{"compound": "Ta3N5", "space_group": "Cmcm", "system": "(110) surface", "method": "r2SCAN+rVV10", "ionization energy [eV]": 5.73, "experiment": "Ta3N5 (orthorhombic, Cmcm): ionisation energy = 6.2 eV (nanostructure, UPS)"}
{"compound": "tetragonal ordered NaBr₀.₂Cl₀.₈", "space_group": "I4/mmm", "method": "DFT (r2SCAN)", "net moment [μB/atom]": 0.00}
{"compound": "CaB2C2", "space_group": "I4/mcm", "system": "(001) surface", "method": "r2SCAN+rVV10", "work function [eV]": 1.72}
{"compound": "Ga-doped Ge (10^17.5 cm⁻³) grown at 900 °C", "method": "VASP (PBEsol with hybrid band edges)", "log10 of the holes per cm³": 17.50, "log10 of the solubility per cm³": 20.67, "supersaturation [eV]": -1.31}
{"compound": "trigonal TlAlMo₂O₈", "space_group": "P-3m1", "method": "DFT (r2SCAN)", "volume [Å³/atom]": 16.5}
{"compound": "MoS2: monolayer MoS2 with 1 Mo, 1 O and 2 H added, structure 3f6e79", "method": "DFT (r2SCAN)", "energy from the start [eV]": -3.06}
{"compound": "tetragonal YZrSb", "space_group": "I4/mmm", "method": "r2SCAN+rVV10", "largest atomic moment [μB]": 0.08, "magnetisation [T]": 0.05, "size of the spin polarisation at Fermi level [%]": 21, "lead of parallel spins over the best other order [meV per magnetic atom]": 1}
{"compound": "Zn contact to GaP(110) through H-capped 2-atomic-layer Si", "method": "DFT-PBEsol", "log10 of the density of mid-gap states [per eV and cm²]": 13.26, "work of separation [J/m²]": 0.232}
{"compound": "wurtzite SiC (10-10) surface", "method": "DFT (r2SCAN)", "semilocal ionisation energy [eV]": 5.81, "semilocal electron affinity [eV]": 3.16, "experiment": "SiC (6H, P63mc): electron affinity = 3.3 eV; SiC (phase not stated): ionisation energy = 6.46 eV (p-type; sum of electron affinity and band gap)"}
{"compound": "monoclinic Na₂(NO₂)(NO₃)", "space_group": "C2", "method": "DFT (r2SCAN)", "density [g/cm³]": 2.28, "energy above competing phases [meV/atom]": 39, "cohesive energy [eV/atom]": 3.83}
{"compound": "hexagonal BaTh₂Au₂Si₄", "space_group": "P-6m2", "method": "DFT-PBE", "volume [Å³/atom]": 23.4}
{"compound": "monoclinic AgAlP₂S₆", "space_group": "C2", "method": "rev-vdW-DF2", "density [g/cm³]": 3.18, "energy above competing phases [meV/atom]": -15}
{"compound": "GaSbO4", "space_group": "I41md", "method": "hybrid DFT (HSE06)", "calculated band gap [eV]": 2.91}
{"compound": "monoclinic PbSnI₄", "space_group": "C2/m", "method": "hybrid DFT (HSE06)", "calculated least direct gap [eV]": 2.59}
{"compound": "tetragonal Y₂O₂(SO₄)", "space_group": "I-42m", "method": "hybrid DFT (HSE06)", "calculated least direct gap [eV]": 7.21}
{"compound": "ZnO", "space_group": "F-43m", "method": "DFT (r2SCAN)", "energy of formation [eV/atom]": -1.62, "experiment": "ZnO (zincite, P63mc): formation enthalpy = -348.28 kJ/mol (298 K)"}
{"compound": "orthorhombic BaRuGe (010) surface", "space_group": "Cmcm", "method": "DFT (r2SCAN)", "work function [eV]": 2.08}
{"compound": "monoclinic TiSe₃", "space_group": "P2₁/m", "method": "vdW-DF-cx", "energy of formation [eV/atom]": -0.77}
{"compound": "monoclinic Ce₄H(NH₂)₃N₄ (010) surface", "space_group": "Cm", "method": "r2SCAN+rVV10", "remark": "perhaps lowered by a distortion", "surface energy [J/m2]": 1.00}
{"compound": "ZnTe with P impurities at 10^17 cm⁻³, grown at 400 °C under conditions corresponding to 0.5 on a scale from anion-poor (0) to anion-rich (1)", "method": "VASP (PBEsol with hybrid band edges)", "remark": "an upper limit", "log10 of the compensating charge per cm³": 12}
{"compound": "cubic MgNb₃O₃ (100) surface", "space_group": "Pm-3m", "method": "DFT (r2SCAN)", "surface energy [J/m2]": 1.28}
{"compound": "hexagonal AcPdGe (10-12) surface", "space_group": "P-6m2", "method": "DFT (r2SCAN)", "surface energy [J/m2]": 1.07}
{"compound": "TlSbF6", "space_group": "R-3", "method": "r2SCAN, with faces that PET-OMat relaxed and DFT didn't", "formation energy of a 5 nm particle, from slabs that a learned potential alone relaxed [eV per atom]": -2.464}
{"compound": "monoclinic Ti₃Nb₂Ge₃", "space_group": "C2/m", "method": "DFT (r2SCAN)", "volume [Å³/atom]": 16.4}